{"compound": "Pb4FeSb6S14", "space_group": "P21/c", "method": "r²SCAN0, Reuss's bound, as under hydrostatic pressure", "bulk modulus [GPa]": 26}
{"compound": "C11b moly disilicide", "method": "rev-vdW-DF2", "bulk modulus [GPa]": 206, "measured": "bulk modulus 210 GPa"}
{"compound": "hcp rhenium", "space_group": "P6₃/mmc", "method": "r²SCAN+rVV10", "bulk modulus [GPa]": 401, "measured": "bulk modulus 372 GPa (hcp)"}
{"compound": "hexagonal rhenium diboride", "method": "r²SCAN, Reuss's bound at 300 K", "bulk modulus [GPa]": 337, "measured": "bulk modulus 334 GPa"}
{"compound": "B1 magnesium sulphide", "method": "r²SCAN+rVV10", "bulk modulus [GPa]": 82, "measured": "bulk modulus 78.9 GPa (powder, high-pressure equation of state)"}
{"compound": "InTi₂C", "space_group": "P6₃/mmc", "method": "r2SCAN meta-GGA", "bulk modulus [GPa]": 138, "measured": "bulk modulus 148 GPa (MAX phase)"}
{"compound": "α-calcium metal", "method": "r2SCAN meta-GGA", "bulk modulus [GPa]": 18, "measured": "bulk modulus 17.5 GPa (298 K)"}
{"compound": "Ba", "space_group": "Im-3m", "method": "DFT-LDA", "bulk modulus [GPa]": 10, "measured": "bulk modulus 10.3 GPa (bcc)"}
{"compound": "γ-Ge3N4", "space_group": "Fd-3m", "method": "rev-vdW-DF2", "bulk modulus [GPa]": 219, "measured": "bulk modulus 295 GPa (γ, spinel, equation of state)"}
{"compound": "B3 aluminium phosphide", "method": "LAK", "bulk modulus [GPa]": 90, "measured": "bulk modulus 95 GPa"}
{"compound": "barium manganese tetrafluoride", "space_group": "Cmc2₁", "method": "r2SCAN meta-GGA", "bulk modulus [GPa]": 58}
{"compound": "fluorite CdF2", "space_group": "Fm-3m", "method": "rVV10", "bulk modulus [GPa]": 104, "measured": "bulk modulus 106 GPa"}